baddeleyite-type hafnium dioxide / r2SCAN / bulk modulus 207 GPa; vs measured: bulk modulus 195 GPa (X-ray diffraction under pressure)
copper magnesium oxide Cu2Mg2O3 (space group P-4m2) / r2SCAN / calculated band gap 0.0 eV